Computed values

## gahnite (Al2ZnO4), [001], [110] shear strain component = +1.5%
MN12-SX results
computed band gap Eg: 5.91 eV

## Rh4Sb4SeS3 [R3]
SevenNet-0 (machine-learned potential) results
bulk modulus B0: 113 GPa

## Al3Ni2Ru [P-3m1]
MACE-MPA-0 (machine-learned potential) results
remark: without LO-TO splitting
highest-frequency Γ mode without LO–TO splitting: 343 cm-1

## stishovite (SiO2) [P42/mnm]
non-SCC DFTB (tight binding) results
average volume per atom: 7.5 A^3/atom
expt.: volume 7.77 Å³/atom (diffraction)

## Ag4Au4Si [I4/mmm]
OFR2 results
N(E) within ~0.2 eV of EF: 0.282 states/eV per atom

## CuCo2Hf4 [R-3m], +2.4% strain applied along the [0001] axis
LDA results
N(E) within ~0.2 eV of EF: 1.001 states/eV per atom

## La3AsS3 [P21/m], +1.6% strain applied along the [001] axis
MACE-MPA-0+D3(BJ) (machine-learned potential) results
average volume per atom: 28.2 A^3/atom

## GaInSc2O6 [R3], +1.5% strain applied along the [11-20] axis
PBEsol results
me*: 0.42 m₀

## rock-salt ScN [Fm-3m]
TPSS results
computed band gap Eg: 0.00 eV
expt.: band gap 0.9 eV

## SnTi4SiN2 [P-6m2]
WC results
remark: doubtful: it includes the strain energy of another functional's geometry
formation energy: -1.26 eV/atom

## Tl2Cr5Ti [P-4m2]
OFR2 results
formation energy: 0.54 eV/atom

## CaSrN4 [C2]
PBEsol results
N(E) within ~0.2 eV of EF: 0.426 states/eV per atom